Calculated properties

Within hybrid DFT (HSE06), PbMg2Se3 (P-3m1) is found to have a computed minimum vertical band gap of 1.891 eV.

Within DFT (PBE), SnSiO4 (Cmmm) is found to have a computed minimum vertical band gap of 2.190 eV.

Within DFT (PBE), brownmillerite Sr2In2O5 (+1.6% axial strain in the [100] direction) is found to have a computed minimum vertical band gap of 0.978 eV.

Ga7P6As (R3m) was studied in MS2, where its computed minimum vertical band gap equals 1.611 eV.

CdHgZn3S5 (R3m) (under biaxial strain of -0.75% in the (11-20) plane) was studied in DFT (PBEsol), where its computed minimum vertical band gap equals 0.686 eV.

Within PBE0@PBE, In2GaP3 (Imm2) (+2.25% shear, axes [010] and [001]) is found to have a computed minimum vertical band gap of 2.218 eV.

Within HSE06@PBE, Nb2O5 (Cmmm) is found to have a computed minimum vertical band gap of 4.065 eV. When Nb2O5 (orthorhombic, Pbam) is measured, the band gap is 3.5 eV.

ordered GaAs0.875P0.125 (P3m1) (under biaxial strain of -2.4% in the (0001) plane) was studied in DFT (r2SCAN), where its computed minimum vertical band gap equals 1.173 eV.

Within DFT (LDA), bromargyrite (AgBr) (under 6 GPa pressure) is found to have a computed minimum vertical band gap of 2.607 eV. As measured, AgBr (phase not stated) at ambient pressure has a smallest direct gap of 4.44 eV (4.2 K, exciton peak plus binding energy, optical absorption).

Ba3Si6N2O12 (P-3) (+2% [1-100] uniaxial strain, lateral dimensions fixed) was studied in DFT (PBEsol), where its computed minimum vertical band gap equals 4.863 eV.

V2MnCoBi2 (R3m) was studied in DFT (PBE), where its computed minimum vertical band gap equals 0.266 eV.

ZnZrI6 (R3) (+4.5% shear strain between [11-20] and [1-100]) was studied in LDA (VWN), where its computed minimum vertical band gap equals 1.323 eV.

Within DFT (PBEsol), an ultrathin sheet of As2ScSbSe2Te4 is found to have a computed minimum vertical band gap of 0.610 eV.

1T-HfSe2 (P-3m1) (+1.2% shear, axes [11-20] and [0001]) was studied in PBE0, where its computed minimum vertical band gap equals 2.893 eV. As measured, unstrained HfSe2 (1T, P-3m1) has a smallest direct gap of 2.02 eV (reflectivity).

Within HSE06@PBE, h-BN (P6_3/mmc) (+3% axial strain in the [1-100] direction) is found to have a computed minimum vertical band gap of 4.714 eV. Experimentally, BN (hexagonal (layered), P63/mmc) has a smallest direct gap of 6.42 eV (film, 300 K, photocurrent excitation spectroscopy).

Within HSE06@PBE, Y2CdSe4 (Fd-3m) (under 1.5 GPa pressure) is found to have a computed minimum vertical band gap of 1.407 eV.

Within revPBE, GeSi2N4 (P2_1/m) (ε_biax = +2% in the (001) plane, all other strains zero) is found to have a computed minimum vertical band gap of 3.290 eV.

Ga2AlSb3 (I-4m2) was studied in PBE0@PBE, where its computed minimum vertical band gap equals 1.566 eV.

Y3TaO7 (Cmcm) (under 8 GPa pressure) was studied in HSE06@PBE, where its computed minimum vertical band gap equals 5.409 eV.

Within PBE+D3(BJ), CuPt-ordered GaAlAs2 (R3m) is found to have a computed minimum vertical band gap of 0.877 eV.

Within PBE0@PBE, BiSeCl (Pnma) is found to have a computed minimum vertical band gap of 2.966 eV.

LiGaO2 (P4_12_12) was studied in DFT (PBEsol), where its computed minimum vertical band gap equals 3.291 eV. In experiments on LiGaO2 (Pna21), the band gap is 5.6 eV (powder, optical band gap).

Within hybrid DFT (HSE06), La2CdS4 (Fd-3m) (with the lattice vectors of Lu2CdS4) is found to have a computed minimum vertical band gap of 1.834 eV. In the lab, unstrained La2CdS4 (alloy, I-43d) shows a band gap of 2.6 eV (300 K, optical).

ScGe2SbTe5 (P3m1) was studied in rVV10, where its computed minimum vertical band gap equals 0.469 eV.

An ultrathin sheet of ordered MoS0.5Se1.5 was studied in GFN1-xTB (tight binding), where its computed minimum vertical band gap equals 1.341 eV.

An ultrathin sheet of Al5Ga3Te4Se4 (-0.8% in-plane biaxial strain) was studied in HSE06@PBE, where its computed minimum vertical band gap equals 1.836 eV.

HfSnO4 (P4/mmm) (under 8 GPa pressure) was studied in DFT (LDA), where its computed minimum vertical band gap equals 0.709 eV.

Within DFT (r2SCAN), BaSrTi2O6 (Amm2) (with the lattice vectors of BaSrZr2O6) is found to have a computed minimum vertical band gap of 3.130 eV. Experiment gives BaSrTi2O6 (alloy, Pm-3m) a smallest direct gap of 3.96 eV (film, optical transmittance).

orthorhombic GeSe was studied in DFT (LDA), where its computed minimum vertical band gap equals 0.820 eV. In experiments on GeSe (Pnma), the smallest direct gap is 1.15 eV (single crystal, room-temperature absorption).

Within HSE06@PBE, AlB3N4 (C2/m) (under 2 GPa pressure) is found to have a computed minimum vertical band gap of 3.654 eV.

Within PBE0, In2Ga3AlAs6 (P3m1) (under biaxial strain of +0.5% in the (0001) plane) is found to have a computed minimum vertical band gap of 1.458 eV.

Mg2CdCaS4 (Cm) was studied in HSE06@PBE, where its computed minimum vertical band gap equals 3.614 eV.